DFT results

compound  symmetry  system  method  result  lab value
ordered Sn0.25Ge0.75Se  Pm, monoclinic  -2% uniaxial strain along [100]  rev-vdW-DF2  a 4.348 Å; length of lattice vector b 3.990 Å; c-axis lattice parameter 11.23 Å; crystallographic density D_x 5.562 g/cm³; ⟨d_NN⟩ 2.614 Å; shortest Sn nearest-neighbour distance 2.798 Å  -
SrPr2Ni2O7  Cmcm  -  PBE+U  a 20.30 Å; length of lattice vector b 5.488 Å; c-axis lattice parameter 5.437 Å  -
TaWMo  P3m1, trigonal  -  DFT (PBE)  a 3.039 Å; c-axis lattice parameter 6.441 Å; crystallographic density D_x 14.85 g/cm³; ⟨d_NN⟩ 2.725 Å  -
ScHf3  P63/mmc  +1.6% uniaxial strain along [0001]  DFT (PBE)  a 6.413 Å; c-axis lattice parameter 5.127 Å; crystallographic density D_x 10.56 g/cm³; ⟨d_NN⟩ 3.161 Å; shortest Sc nearest-neighbour distance 3.164 Å; maximum distance from Sc to its first-shell neighbors 3.206 Å  -
LiScF4  R-3m  -  DFT (PBE)  a 3.719 Å; c-axis lattice parameter 17.26 Å; crystallographic density D_x 3.082 g/cm³; ⟨d_NN⟩ 2.120 Å; shortest Li nearest-neighbour distance 2.321 Å; maximum distance from Li to its first-shell neighbors 2.360 Å  -
1T-PtSe2  P-3m1  -  PBE+D3(BJ)  a 3.772 Å; c-axis lattice parameter 4.817 Å; crystallographic density D_x 9.879 g/cm³; ⟨d_NN⟩ 2.526 Å  a = 3.728, c = 5.081 Å (Cd(OH)2 type, 293 K, X-ray powder diffraction), density = 9.53 g/cm³
Ga2Al2N3As  Cm, monoclinic  -0.75% uniaxial strain along [001]  DFT (PBE)  a 12.49 Å; length of lattice vector b 3.389 Å; c-axis lattice parameter 5.849 Å; crystallographic density D_x 4.680 g/cm³; ⟨d_NN⟩ 2.013 Å; shortest As nearest-neighbour distance 2.288 Å  -
ordered ScGa0.5Al0.5  Cmmm, orthorhombic  +2.4% biaxial strain in the (100) plane  DFT (PBE)  a 6.144 Å; length of lattice vector b 7.952 Å; c-axis lattice parameter 3.220 Å; crystallographic density D_x 3.939 g/cm³; ⟨d_NN⟩ 2.984 Å; shortest Ga nearest-neighbour distance 2.984 Å  -
InAuO  Cmme, orthorhombic  at 1.5 GPa  DFT (PBE)  a 6.339 Å; length of lattice vector b 8.493 Å; c-axis lattice parameter 4.626 Å; crystallographic density D_x 8.742 g/cm³; ⟨d_NN⟩ 2.142 Å; shortest In nearest-neighbour distance 2.366 Å  -
ordered CdSe0.5Te0.5  P-4m2, tetragonal  +3% biaxial strain in the (001) plane  DFT (PBEsol)  a 4.592 Å; c-axis lattice parameter 5.993 Å; crystallographic density D_x 5.670 g/cm³; ⟨d_NN⟩ 2.713 Å; shortest Cd nearest-neighbour distance 2.683 Å; maximum distance from Cd to its first-shell neighbors 2.802 Å  -
Li4MnVO6  C2/c, monoclinic  -  PBE+U  a 5.058 Å; length of lattice vector b 8.711 Å; c-axis lattice parameter 9.707 Å; cell angle beta (conventional cell) 99.20 °  -
Nb5MoC3B3  P3m1, trigonal  at 5 GPa  DFT (r2SCAN)  a 3.244 Å; c-axis lattice parameter 14.96 Å; crystallographic density D_x 7.659 g/cm³; ⟨d_NN⟩ 2.195 Å; shortest B nearest-neighbour distance 2.053 Å; maximum distance from B to its first-shell neighbors 2.635 Å  -
CsRbPt3S4  Fmm2  -  DFT (r2SCAN)  a 6.440 Å; length of lattice vector b 10.95 Å; c-axis lattice parameter 13.54 Å; crystallographic density D_x 6.482 g/cm³; ⟨d_NN⟩ 2.646 Å  -
Au3Pd2Cu2Al2  P3m1  +1.5% uniaxial strain along [0001]  DFT (PBEsol)  a 4.309 Å; c-axis lattice parameter 8.349 Å; crystallographic density D_x 12.18 g/cm³; ⟨d_NN⟩ 2.587 Å; shortest Au nearest-neighbour distance 2.561 Å; average lateral strain -0.452 %  -
NiAu2O4  I41/a, tetragonal  -0.5% biaxial strain in the (001) plane  DFT (PBE)  a 5.523 Å; c-axis lattice parameter 11.19 Å; crystallographic density D_x 10.05 g/cm³; ⟨d_NN⟩ 1.928 Å; shortest O nearest-neighbour distance 1.875 Å; maximum distance from O to its first-shell neighbors 2.076 Å  -
BaNi2P2O8  R-3, rhombohedral  -  DFT (PBEsol)  a 4.768 Å; c-axis lattice parameter 23.24 Å; crystallographic density D_x 4.842 g/cm³; ⟨d_NN⟩ 1.724 Å; shortest O nearest-neighbour distance 1.525 Å; maximum distance from O to its first-shell neighbors 1.567 Å  a = 4.8, c = 23.273 Å (diffraction)